We ran rev-vdW-DF2 on cubic niobium-tin and found that its V/N is 18.5 Å3/atom. In the lab, it shows a volume of 18.49 Å³/atom (diffraction).
We ran revPBE on olivine-type Cd2GeO4 (Pnma) and found that its V/N is 14.7 Å3/atom. When Cd2GeO4 (Pnma) is measured, the volume is 13.54 Å³/atom (diffraction).
We ran DFT-PBE on tetragonal dimanganese boride (I4/mcm) and found that its V/N is 8.9 Å3/atom. Measurements on Mn2B (I4/mcm) find a volume of 9.29 Å³/atom (diffraction).
We ran r2SCAN0 on infinite-layer LaNiO2 and found that its V/N is 13.1 Å3/atom.